DFT results

According to DFT (r2SCAN), the (10-11) surface plane of Ru4Ir3 (R-3m, no. 166) has a WF of 5.01 eV.

At the DFT (r2SCAN) level, the (001) surface plane of zirconium silicon telluride (ZrSiTe) (P4/nmm, no. 129) shows a WF of 4.86 eV.

At the DFT (r2SCAN) level, the (110) surface plane of fcc iridium (Fm-3m, no. 225) shows a WF of 5.16 eV. As measured, it has a work function of 5.42 eV (single crystal, (110) face, recommended value from a review of measurements).

At the DFT (r2SCAN) level, the (100) surface plane of ScFe4Si2 (Pnnm, no. 58) shows a WF of 3.74 eV.

At the DFT (r2SCAN) level, the (110) surface plane of NiIr2 (Immm, no. 71) (spin polarization neglected) shows a WF of 5.43 eV.

At the DFT (r2SCAN) level, the (001) surface plane of Zr4CuP (P4/mcc, no. 124) shows a WF of 4.11 eV.

According to r2SCAN+rVV10, the (010) surface of SrCaCu (Cmcm) has a WF of 2.55 eV.

At the r2SCAN+rVV10 level, the (010) surface plane of ThMoSn2 (Pnma, no. 62) shows a WF of 3.87 eV.

According to r2SCAN+rVV10, the (103) surface of AgCu2AsTe4 (I-42m) has a WF of 5.09 eV.

According to r2SCAN+rVV10, the (013) surface plane of TaV3C2 (Imma, no. 74) has a WF of 4.47 eV.

According to RPBE, the (20-21) surface plane of CeCo3Cu2 (P6/mmm, no. 191) has a WF of 3.74 eV.

At the r2SCAN+rVV10 level, the (21-31) surface plane of BaCu2Zn3 (P6/mmm, no. 191) shows a WF of 3.05 eV.

At the DFT (r2SCAN) level, the (041) surface plane of thorium digermanide (ThGe2) (Cmmm, no. 65) shows a WF of 3.60 eV.

According to DFT (r2SCAN), the (221) surface plane of Zr3GeSi (Cmmm, no. 65) has a WF of 3.97 eV.

At the DFT (r2SCAN) level, the (100) surface plane of Co5Al6 (Immm, no. 71) shows a WF of 4.70 eV.

According to r2SCAN+rVV10, the (102) surface plane of Ta2Mo (I4/mmm, no. 139) has a WF of 4.44 eV.